DFT results

Q: What does PBEsol give for GaIn3As4 at −1.6% strain?
A: The formation enthalpy from the binaries is 13.2 meV atom⁻¹.

Q: What does VASP (PBEsol) give for silicon–germanium with 10% germanium content, grown at 800 °C and doped with boron to 10^19.25 atoms/cm³ (remark: an upper limit)?
A: The log10 of the compensating charge density in cm⁻³ is 12.

Task: estimate the r2SCAN+rVV10 result for the (0001) surface plane of thallium oxychloride [R-3m].
Answer: ionisation energy I at the semilocal level 8.29 eV and depth of the conduction band minimum below the vacuum level in semilocal DFT 7.11 eV

Q: What does DD-r2SCANH with spin-orbit coupling give for thallium(III) chloride [R-3c]?
A: The calculated bandgap energy is 2.55 eV.

Q: What does r²SCAN give for Lu3Y2Pt2Pb [I-42m] (remark: the magnetic order is undecided)?
A: The magnetization M is 0.04 μ_B/atom.

As measured, NbSn2 (Fddd) has a volume of 22.12 Å³/atom (diffraction).
Task: estimate the r2SCAN+rVV10 result for NbSn2 [Fddd].
Answer: volume 22.3 Å³/atom

Q: What does r²SCAN give for Ca3Co2Al4Si7 [P-3m1]?
A: The magnetization M is 0.00 μ_B/atom.

Q: What does PBE give for the (102) surface plane of CsCu4Se3 [P4/mmm]?
A: The E_surf is 0.08 J m-2.